Within GGA-PBEsol, orthorhombic Zn<sub>7</sub>S<sub>3</sub>Te<sub>4</sub> (Imm2, #44) (+1.5% shear strain between [001] and [100]) is found to have a theoretical lowest direct band-gap energy E<sub>dir</sub> of 0.610 eV.

tetragonal Zr<sub>2</sub>TiHfN<sub>4</sub> (I4/mmm, #139) was studied in SevenNet-0 (machine-learned potential), where its formation energy per atom equals -1.73 eV per atom.

Within GGA-PBEsol, tetragonal InScB<sub>2</sub>P<sub>4</sub> (I-42m, #121) is found to have an average volume per atom of 16.5 Å³ per atom.

CuAu5As2 (I4/mmm) was studied in GGA-PBEsol, where its average volume per atom equals 27.6 Å³ per atom.

tetragonal TaSb<sub>2</sub>N<sub>3</sub> (P4/mmm, #123) was studied in GGA-PBEsol, where its density of states within about 0.2 eV of the Fermi energy equals 0.542 states/eV per atom.

Within HSE06 hybrid DFT, tetragonal ZrTiAg (P4/nmm, #129) is found to have a bulk elastic modulus of 110 GPa.

trigonal Al<sub>2</sub>BP<sub>2</sub>As (P3m1, #156) (-1% biaxial strain in the (10-10) plane) was studied in PET-MAD-S 1.6+D3(BJ) (machine-learned potential), where its mean phonon thermal conductivity κ<sub>ph</sub> at a temperature of 300 K equals 61.73 W m⁻¹ K⁻¹, its κ<sub>ph</sub>(300 K) perpendicular to the c axis equals 66.19 W m⁻¹ K⁻¹, its κ<sub>L</sub> along the c axis at 300 K equals 52.81 W m⁻¹ K⁻¹ and its orientation-averaged phonon thermal conductivity at 300 K for isotopically pure material equals 62.16 W m⁻¹ K⁻¹.

Within GGA-PBEsol, cubic Cs<sub>3</sub>TeO<sub>4</sub>H (P-43m, #215) is found to have a formation energy per atom of -1.16 eV per atom.

Within r2SCAN meta-GGA, rhombohedral Ba<sub>3</sub>Sb<sub>2</sub>S<sub>4</sub>Te<sub>2</sub> (R-3m, #166) (remark: doubtful: it includes the strain energy of another functional's geometry) is found to have a formation energy per atom of -1.36 eV per atom.

Measurements on BaCu2O2 (I41/amd) at ambient pressure find a = 5.722, c = 10.064 Å (diffraction). tetragonal BaCu<sub>2</sub>O<sub>2</sub> (I4<sub>1</sub>/amd, #141) (at 6 GPa) was studied in r2SCAN meta-GGA, where its length of lattice vector a equals 5.540 Å, its length of lattice vector c equals 10.01 Å, its crystallographic density D<sub>x</sub> equals 6.408 g cm⁻³, its mean NN distance equals 1.971 Å, its d<sub>min</sub>(O–first shell) equals 1.821 Å and its longest O–neighbour distance in the first coordination sphere equals 1.821 Å.

Within GGA-PBEsol, orthorhombic TaPt (Cmcm, #63) is found to have an average volume per atom of 16.3 Å³ per atom.

tetragonal ScZr<sub>2</sub>MgN (P4/mmm, #123) was studied in HSE06 hybrid DFT, where its theoretical band gap E<sub>g</sub> equals 0.00 eV.

Within rVV10, monoclinic HgSbO<sub>2</sub>I (P2<sub>1</sub>/m, #11) is found to have a formation energy per atom of -0.96 eV per atom.

tetragonal BaScSiF (P4/nmm, #129) was studied in HSE06 hybrid DFT, where its formation energy per atom equals -1.88 eV per atom.

orthorhombic TaTiW (Imma, #74) was studied in EAM (force field), where its average volume per atom equals 18.1 Å³ per atom.

monoclinic Au<sub>2</sub>Ag<sub>3</sub> (C2/m, #12) was studied in HSE06 hybrid DFT, where its lowest zone-centre optic mode frequency (negative when imaginary) equals 74.96 cm^-1.